[PBEsol] CdCu2GeSe2Te2 (space group Fmm2, no. 42), -2.4% strain applied along the [100] axis: cell volume per atom = 25.0 Å3/atom
[optB88-vdW] Sc3MgO (space group Cmmm, no. 65) (remark: doubtful: it includes the strain energy of another functional's geometry): relative energy vs. the Pm-3m polymorph = 19.66 meV atom⁻¹
[RPA@r2SCAN] Ru2TaP2 (space group P-3m1, no. 164): ΔE_f = -0.51 eV/atom
[LDA] O3-cobalt(IV) oxide: magnetization M = 0.25 μB per atom
[PBEsol] Al5Mn2Zr (space group I4/mmm, no. 139): cell volume per atom = 14.8 Å3/atom
[PBEsol] Au3Cu5Co2Fe2 (space group Cm, no. 8): electronic DOS in a window of about ±0.4 eV centered on the Fermi energy = 0.643 states/eV per atom, spin polarization near the Fermi level = -51.10 %, largest local spin magnetic moment μ_spin = 2.777 μ_B
[rVV10] C14H12N2O4 (space group P-1, no. 2): cell volume per atom = 9.2 Å3/atom [observed: volume = 9.58 Å³/atom (150 K, diffraction)]
[rev-vdW-DF2] Ge3SiC4 (space group P-6m2): computed direct band gap = 1.381 eV